Calculated properties

intermetallic CrAu4 (I4/m), +0.5% [100] uniaxial strain by GGA-PBE => magnetization M 0.8 μB per atom
YSc2In2N5 (yttrium scandium indium nitride) (Imm2), (001) biaxial strain, ε = +0.8% by GGA-PBEsol (remark: without LO-TO splitting) => highest-frequency Γ mode without LO–TO splitting 588 cm^-1
Ba2TiNbO6 (P4/mmm) by LDA => calculated electronic band gap 0.0 eV
zinc-blende gallium mononitride by LDA => volume per atom 12 Å³ per atom; vs experimental value: GaN (P63mc): volume = 11.52 Å³/atom (diffraction)